Computed values

Task: estimate the DFT (PBEsol) result for SnZnBeGeP4 (I-4, tetragonal).
Answer: a-axis lattice constant 5.398 Å, unit cell dimension c 10.76 Å, ρ_calc 4.128 g/cm^3, average distance from each atom to its closest neighbor 2.253 Å and smallest interatomic separation 2.164 Å

Task: estimate the DFT (r2SCAN) result for substitutional Sc on the Ti site (site 1 of 2) in Co4Ti4SbAs3 (P-43m, cubic) (1 in 8).
Answer: a-axis lattice constant 5.670 Å, average bond length at the dopant site (4 nearest neighbors) 2.544 Å and per-atom volume change ΔV/V0 1.445 %

Experimentally, LaCu2 (P6/mmm) has a = 4.346, c = 3.82 Å (300 K, powder X-ray diffraction).
Task: estimate the DFT (PBEsol) result for intermetallic LaCu2 (P6/mmm, hexagonal).
Answer: a-axis lattice constant 4.279 Å, unit cell dimension c 3.741 Å, ρ_calc 7.445 g/cm^3, average distance from each atom to its closest neighbor 2.680 Å and smallest interatomic separation 2.471 Å

Task: estimate the DFT (PBEsol) result for substitutional W on the Mo site in A15 Mo3Si (Pm-3n, cubic) (8.33% W).
Answer: a-axis lattice constant 4.861 Å, average bond length at the dopant site (14 nearest neighbors) 2.824 Å and per-atom volume change ΔV/V0 0.184 %

Task: estimate the DFT (PBE) result for substitutional Ta on the Ti site in titanium nitride (TiN) (1 in 16).
Answer: a-axis lattice constant 4.260 Å, average bond length at the dopant site (6 nearest neighbors) 2.149 Å and per-atom volume change ΔV/V0 0.932 %

Experiment gives FeNi (P4/mmm) a = 2.533, c = 3.582 Å (tetrataenite, tetraauricupride type, primitive tetragonal cell, Z=1). Experiment gives FeNi (tetrataenite, P4/mmm) a density of 8.28 g/cm³.
Task: estimate the DFT (PBE) result for L10 FeNi (P4/mmm, tetragonal).
Answer: a-axis lattice constant 2.514 Å, unit cell dimension c 3.576 Å, ρ_calc 8.412 g/cm^3, average distance from each atom to its closest neighbor 2.514 Å and smallest interatomic separation 2.514 Å

Task: estimate the DFT (PBEsol) result for niobium titanium silicide (NbTi3Si4) (Pmmm, orthorhombic) (under +1% of biaxial strain in the (001) plane (on the ordered crystal's own axes)).
Answer: a-axis lattice constant 3.584 Å, unit-cell parameter b 4.355 Å and unit cell dimension c 7.505 Å

Task: estimate the DFT (r2SCAN) result for substitutional B on the C site (site 2 of 2) in Hf4C3N (R-3m, rhombohedral) (1 in 12).
Answer: a-axis lattice constant 3.267 Å, unit cell dimension c 31.96 Å, average bond length at the dopant site (6 nearest neighbors) 2.325 Å and per-atom volume change ΔV/V0 0.682 %